SevenNet-0 (machine-learned potential) predicts that Hg2CuTi-type Mn2CoGe (-0.75% biaxial strain in the (001) plane) has a strain energy per atom of 0.154 meV per atom and an average in-plane normal stress (+ tensile, − compressive) of -0.267 GPa.
LDA gives rhombohedral MgSe (R-3m, #166) a directional harmonic mean hole mass ⟨1/m_h*⟩⁻¹ of 0.898 m0.
TASK gives orthorhombic Al2S3 (Pna21, #33) a calculated smallest valence-to-conduction band gap at the same k-point of 3.243 eV. Measurements on Al2S3 (P61) find a band gap of 4.1 eV.
PET-MAD-S 1.6+D3(BJ) (machine-learned potential) predicts that C4H6N4O3S2 (P-1) has a volume of 10.5 Å³/atom. Experiment gives it a volume of 10.81 Å³/atom (100 K, diffraction).
PET-OMAD-S (machine-learned potential) gives orthorhombic ordered In0.8Al0.2P0.2As0.8 (Imm2, #44) a Debye temperature from elastic constants of 255.9 K.
HSE06 predicts that Bi2O3 (P-421c) (+0.5% uniaxial strain along [110]) has a volume of 17.7 Å³/atom. In experiments on unstrained Bi2O3 (P-421c), the volume is 16.88 Å³/atom (diffraction).
optPBE-vdW predicts that orthorhombic Mn2N (Pbcn, #60) (spins alternating (100) planes) has a magnetic moment of 0.00 μB per atom.
GLLB-SC predicts that monoclinic ordered Sn0.5Ge0.5S0.5Se0.5 (Pm, #6) (+0.75% shear strain between [100] and [001]) has a directional harmonic mean hole mass ⟨1/m_h*⟩⁻¹ of 0.860 m0.
LDA predicts that C2H6Cl5SeTa (Cmc21) has a calculated smallest valence-to-conduction band gap at the same k-point of 2.142 eV.
PBEsol gives Ruddlesden-Popper Sr2TiO4 (I4/mmm, #139) a volume of 13.4 Å³/atom. Experimentally, it has a volume of 13.58 Å³/atom (diffraction).
rev-vdW-DF2 predicts that monoclinic Ir8Ni3 (C2/m, #12) has an electronic density of states near the Fermi level (within about 0.4 eV) of 1.210 states/eV per atom.
PBEsol predicts that tetragonal YRhC (P42/mmc, #131) has a formation enthalpy of -0.45 eV/atom.